{"compound": "LiHg2TlS4", "space_group": "I-42m", "method": "SG4", "average volume per atom [Å³ per atom]": 24.4}
{"compound": "BaSr3Mg4Bi4S2", "space_group": "Amm2", "method": "SevenNet-l3i5 (machine-learned potential)", "average volume per atom [Å³ per atom]": 30.4}
{"compound": "AlB2-type WB2", "space_group": "P6/mmm", "method": "PET-OMat-S (machine-learned potential)", "average volume per atom [Å³ per atom]": 8.9, "expt.": "volume = 8.03 Å³/atom (diffraction)"}
{"compound": "Bi-I", "system": "uniaxial [11-20] strain of +1.5%", "method": "PET-OMat-S (machine-learned potential)", "average volume per atom [Å³ per atom]": 36.9, "expt.": "unstrained Bi (R-3m): volume = 35.07 Å³/atom (78 K, diffraction)"}
{"compound": "ordered Hf0.5Zr0.5I2Cl", "space_group": "C2, no. 5", "system": "under biaxial strain of +1% in the (001) plane", "method": "LDA", "average volume per atom [Å³ per atom]": 32.8}
{"compound": "Cu2ZnGeSe4", "space_group": "C2, no. 5", "method": "r²SCAN", "average volume per atom [Å³ per atom]": 21.8, "expt.": "Cu2ZnGeSe4 (I-42m): volume = 21.73 Å³/atom (diffraction)"}
{"compound": "InGa4As3Sb2", "space_group": "R3m", "method": "PBEsol", "average volume per atom [Å³ per atom]": 26.1}
{"compound": "Lu3O", "space_group": "P63/mcm", "method": "r2SCAN+SOC", "average volume per atom [Å³ per atom]": 21.4}